Calculated properties

MACE-MPA-0 (machine-learned potential) run on CsRbMg2Cl6 in P-6m2, -2% biaxial strain in the (0001) plane finished: cell volume per atom = 28.2 Å³/atom
DFT-HSE06 run on In2Ga2AlP5 in C222 (remark: doubtful: it includes the strain energy of another functional's geometry) finished: total-energy difference E − E(ordered Imm2) = 0.310 meV atom⁻¹
PW91 run on SrRuO3 in I4/mcm, +1.5% biaxial strain in the (001) plane finished: magnetization M = 0.30 μB per atom [experimental value: unstrained SrRuO3 (Pnma): saturation moment per atom = 0.32 μB]
PBE+D3(BJ) run on Mo2SSe2Te in P3m1, P3m1 order with 27% unlike pairs finished: ΔE relative to the P3m1 ordered structure (31% unlike pairs) = -2.273 meV atom⁻¹
DFT-PBE run on SnBi in I-4m2, +2.4% biaxial strain in the (100) plane finished: cell volume per atom = 32.5 Å³/atom
DFT-r2SCAN run on hexagonal close-packed Y, +0.75% uniaxial strain along [11-20] finished: wavenumber of the lowest-lying optical phonon at the Brillouin zone centre (negative if imaginary) = 86.54 1/cm
DFT (LDA) run on ZnPbO2 in P4mm, -1% uniaxial strain along [100] finished: cell volume per atom = 15.6 Å³/atom
PBE0@PBE run on SnS2, 2D sheet, +0.75% biaxial strain in its plane finished: computed lowest direct band-gap energy E_dir = 3.477 eV
DFT-PBE run on Ga2Pb in Fd-3m (remark: without LO-TO splitting) finished: highest phonon wavenumber at q = 0 (without LO–TO splitting) = 177 1/cm
DFT-PBE run on BaSrTi2O6 in P4/mmm, P4/mmm order with 33% unlike pairs (remark: doubtful: it includes the strain energy of another functional's geometry) finished: total-energy difference E − E(ordered Fm-3m) = -6.045 meV atom⁻¹
DFT (LDA) run on Mn6AlBSb in P-6, spins ferromagnetic (remark: doubtful: it includes the strain energy of another functional's geometry) finished: formation energy = 0.09 eV per atom
DFT (LDA) run on InFe3O6 in R3, +1.5% biaxial strain in the (0001) plane finished: maximum spin magnetic moment on a single atom = 3.792 μB
PET-OMat-S (machine-learned potential) run on ZrPtSi2 in Pmn2_1, +2.4% biaxial strain in the (010) plane, other dimensions held finished: strain energy per atom = 18.41 meV atom⁻¹, average of the two in-plane principal stresses (tension taken as positive) = 7.276 GPa
MACE-MPA-0 (machine-learned potential) run on Cu2InGaO4 in P-6m2 finished: cell volume per atom = 13.0 Å³/atom
DFT-PBE run on Si5C3Ge2 in I-4m2, +3.6% uniaxial strain along [001], other dimensions held (remark: doubtful) finished: strain energy per atom = 12.94 meV atom⁻¹
DFT-PBE run on Pb2O3 in P2_1/c, +1.2% uniaxial strain along [100] finished: cell volume per atom = 16.5 Å³/atom [experimental value: unstrained Pb2O3 (P21/c): volume = 15.28 Å³/atom (diffraction)]
MACE-MPA-0 (machine-learned potential) run on NaBiHf2O6 in R3 finished: wavenumber of the lowest-lying optical phonon at the Brillouin zone centre (negative if imaginary) = 92.89 1/cm
PW91 run on Li2CuCl3 in P-3m1, at 6 GPa finished: cell volume per atom = 15.1 Å³/atom
PET-OMat-S (machine-learned potential) run on BaNiSTe in Pmm2, at 2 GPa finished: cell volume per atom = 25.2 Å³/atom
DFT-r2SCAN run on Mn3Ni3GeP2 in P-6 finished: electronic density of states near the Fermi level (within about 0.2 eV) = 0.494 states/eV per atom, spin polarisation in the vicinity of the Fermi level = 2.94 %, maximum spin magnetic moment on a single atom = 3.277 μB
MACE-MPA-0 (machine-learned potential) run on In6SbAs5 in P3m1 finished: cell volume per atom = 30.8 Å³/atom
DFT (LDA) run on face-centered cubic Au finished: cell volume per atom = 16.6 Å³/atom [experimental value: volume = 16.96 Å³/atom (diffraction)]
vdW-DF-cx run on rocksalt YSe, at 4 GPa finished: electronic density of states near the Fermi level (within about 0.2 eV) = 0.464 states/eV per atom, mean Fermi velocity ⟨vF⟩ = 9.013 10⁵ m/s
PBE+D3(BJ) run on WSTe in R3m finished: density ρ = 9.345 g/cc, nearest-neighbor distance averaged over all atoms = 2.523 angstrom, lattice constant a = 3.324 angstrom, length of lattice vector c = 19.13 angstrom, mean distance between the tungsten site and the 6 closest atoms = 2.572 angstrom
DFT-PBEsol run on SrNbO3 in Pm-3m, on the lattice of SrTiO3 finished: nearest-neighbor distance averaged over all atoms = 2.111 angstrom, mean distance between the niobium site and the 6 closest atoms = 1.949 angstrom
SevenNet-l3i5 (machine-learned potential) run on ZrNbO4 in P21/m finished: formation energy = -2.79 eV per atom
DFT (LDA) run on HfVSe4 in Cmmm finished: magnetization M = 0.17 μB per atom
DFT-PBE run on AuInSTe in R3m, at 3 GPa finished: volumetric strain = -7.191 %
MACE-MPA-0 (machine-learned potential) run on BaPbRu2O6 in Imm2 finished: cell volume per atom = 13.2 Å³/atom
DFT-PBEsol run on TiCrWN3 in P3m1, at 6 GPa finished: cell volume per atom = 9.1 Å³/atom
DFT (LDA) run on Ga2CO in P-6m2 finished: electronic density of states near the Fermi level (within about 0.2 eV) = 0.087 states/eV per atom
RPBE run on Si-I finished: cell volume per atom = 20.9 Å³/atom [experimental value: volume = 20.02 Å³/atom (diffraction)]